Calculated properties

DFT (PBEsol) run on NbTa3Si4 [No. 47], at 20 gigapascals finished: average DOS within approximately ±0.2 eV of the Fermi level = 0.398 states/eV per atom
optB88-vdW run on Rh [Fm-3m] finished: volume = 14.2 Å³/atom; vs measured: volume 13.75 Å³/atom (diffraction)
PET-OMat-S (machine-learned potential) run on TaWCN [No. 156] finished: elastic stiffness c44 = 203.0 GPa
HSE06@PBE run on SnSi2Ge3 [Imm2], -0.5% uniaxial strain along [001] finished: calculated Eg (direct) = 1.161 eV
DFT (PBEsol) run on BaSrHf2O6 [No. 44] (remark: doubtful: it includes the strain energy of another functional's geometry) finished: ΔHf = -3.40 eV per atom
HSE03 run on Ga2Al2P3As [No. 38] finished: calculated Eg (direct) = 2.045 eV
DFT (PBEsol) run on MgZnGaAl3O8 [No. 160], (0001) biaxial strain, ε = +1.6% finished: conduction-band effective mass = 0.32 m_e
DFT (PBEsol) run on BiAsO4 [No. 88] finished: lattice parameter a = 5.107 Å, lattice parameter c = 11.65 Å, volumetric mass density = 7.608 g/cm3, average nearest-neighbor distance ⟨dNN⟩ = 1.839 Å; vs measured: a = 5.085, c = 11.69 Å (X-ray powder diffraction), density 7.64 g/cm³ (tetrarooseveltite, scheelite type, from X-ray cell)
SCAN run on Co2Ir [No. 139], at 10 gigapascals finished: magnetic moment = 0.00 μB/atom
DFT (PBEsol) run on MgFeF4 [No. 65] finished: magnetic moment = 0.67 μB/atom
DFT (PBEsol) run on InAs, uniaxially strained by +2% along [111] finished: volume = 28.5 Å³/atom; vs measured: unstrained InAs (F-43m): volume 27.79 Å³/atom (diffraction)
r2SCAN meta-GGA run on Ga3AlPBi3 [No. 8] (remark: doubtful: it includes the strain energy of another functional's geometry) finished: ΔHf = -0.08 eV per atom